epsilon-TiH2 (space group I4/mmm), -0.5% biaxial strain in the (110) plane by PBEsol -> lattice parameter along the a axis 3.181 angstrom, lattice parameter c 4.115 angstrom, density ρ 3.979 g/cm^3, average nearest-neighbor distance ⟨dNN⟩ 1.894 angstrom, smallest first-neighbour distance of hydrogen 1.894 angstrom, maximum first-shell bond length around hydrogen 2.263 angstrom; vs observed: unstrained TiH2 (face-centred tetragonal, I4/mmm): density = 3.91 g/cm³; unstrained TiH2 (ε, face-centred tetragonal, I4/mmm): a = 4.44 Å (face-centred tetragonal cell, cathodically formed hydride layer)
NiAg (space group Cmmm) by PBE -> magnetic moment 0.19 μ_B/atom
Cd4SeS3 (space group P-43m) by PBEsol (remark: doubtful) -> low-frequency dielectric constant 10.4
GeSi6C7 (space group R3m), +1% uniaxial strain along [11-20], other dimensions held by GFN1-xTB (tight binding) -> calculated min. direct gap 2.966 eV
SnPtCo2O4 (space group C2/m), (001) biaxial strain, ε = +1.6% by PBEsol (remark: doubtful) -> E_strained − E_unstrained 5.814 meV atom⁻¹
ThVB4 (space group Cmmm) by PET-MAD-S 1.6 (machine-learned potential) -> wavenumber of the lowest-lying optical phonon at the Brillouin zone centre (negative if imaginary) 127.9 cm^-1
TaSnS4 (space group P-3m1) by optB88-vdW (remark: doubtful) -> DOS within ~0.4 eV of EF 0.410 states/eV per atom
Rb2PdC2 (space group P-3m1) by PBEsol -> cell volume per atom 25.7 A^3/atom; vs observed: volume = 26.30 Å³/atom (diffraction)
Fe7CoMnNi5 (space group P4mm) by MACE-MPA-0 (machine-learned potential) -> cell volume per atom 11.4 A^3/atom
K3NaCuCl6 (space group R-3m) by r2SCAN -> DOS within ~0.4 eV of EF 0.237 states/eV per atom, max. atomic spin moment ms 0.551 μ_B
Ti3Zn (space group Pmm2) by PBEsol -> formation energy -0.04 eV per atom
ε-dititanium nitride by PBEsol -> formation energy -1.49 eV per atom; vs observed: formation enthalpy = -397.4 kJ/mol (handbook value quoted as experimental)
ReMoO6 (space group P4/nmm), (001) plane strained biaxially by -4.5%, remaining dimensions unchanged by r2SCAN -> DOS within ~0.4 eV of EF 0.168 states/eV per atom, average in-plane normal stress (+ tensile, − compressive) -29.20 GPa
ordered Ta0.5Nb0.5C (space group P4/mmm) by PBE -> cell volume per atom 11.2 A^3/atom
TiNbN2 (space group Pmm2) by PBEsol (remark: without LO-TO splitting) -> highest-frequency Γ mode without LO–TO splitting 581 cm^-1
Zn2SnGeN4 (space group Pc), -1% uniaxial strain along [100] by PET-OMat-S (machine-learned potential) -> E_strained − E_unstrained 1.036 meV atom⁻¹, σ (uniaxial, tension positive) -2.581 GPa
Cd3ZnS3Se (space group Pm), uniaxially strained by +0.75% along [010] by PBEsol -> CBM effective mass 0.11 m0
Zn2SnGeO6 (space group R3) by PBE -> lattice parameter along the a axis 5.215 angstrom, lattice parameter c 14.09 angstrom, density ρ 6.276 g/cm^3, average nearest-neighbor distance ⟨dNN⟩ 1.972 angstrom, smallest first-neighbour distance of oxygen 1.908 angstrom, maximum first-shell bond length around oxygen 2.281 angstrom
Mn5Si3 (space group P6_3/mcm), (0001) biaxial strain, ε = +1.5% by r2SCAN -> DOS within ~0.4 eV of EF 0.946 states/eV per atom, E_strained − E_unstrained 7.714 meV atom⁻¹, average in-plane normal stress (+ tensile, − compressive) 7.832 GPa
Pd (palladium) (space group Fm-3m) by PBE -> cell volume per atom 15.2 A^3/atom; vs observed: volume = 14.71 Å³/atom (diffraction)
ZrPtS2Se2 (space group P2/m) by PBE+D3(BJ) -> formation energy -0.88 eV per atom
PbBi (space group R-3m) by TPSS -> DOS within ~0.2 eV of EF 0.558 states/eV per atom, average Fermi velocity 11.43 10⁵ m/s
InGaP2 (space group R3m), +1% biaxial strain in the (0001) plane by PBE -> reciprocal of the direction-averaged inverse hole effective mass 0.144 m0, E_strained − E_unstrained 1.973 meV atom⁻¹, average in-plane normal stress (+ tensile, − compressive) 1.385 GPa
Hf3Si3N8 (space group P-6), fixed Ge3Si3N8 cell by PBEsol -> reciprocal of the direction-averaged inverse hole effective mass 0.737 m0
Pt2AuAg (space group Pmm2) by EAM (force field) -> wavenumber of the lowest-lying optical phonon at the Brillouin zone centre (negative if imaginary) 58.00 cm^-1
HfNb2Fe2Al6 (space group Pmmn) by PBE -> cell volume per atom 15.6 A^3/atom
PdO2 (palladium dioxide) (space group I4_1/amd) by CHGNet 0.3.0 (machine-learned potential) -> cell volume per atom 13.1 A^3/atom
thortveitite-type indium germanate (space group C2/m) by MACE-MPA-0+D3(BJ) (machine-learned potential) -> cell volume per atom 13.2 A^3/atom; vs observed: volume = 12.73 Å³/atom (300 K, diffraction)
ordered W0.5Mo0.5Te2 (space group P-6m2) by r²SCAN+D3(BJ)-ATM -> cell volume per atom 25.8 A^3/atom
AgNiAu2 (space group Pmm2), under an applied pressure of 16 GPa by r2SCAN (remark: doubtful: two programs disagree under PBEsol) -> average nearest-neighbor distance ⟨dNN⟩ 2.709 angstrom
ScInAlN3 (space group Imm2) by MACE-MPA-0 (machine-learned potential) -> formation energy -0.88 eV per atom
SnSSe, two-dimensional (2D) nanosheet by PBE+SOC -> EA 5.07 eV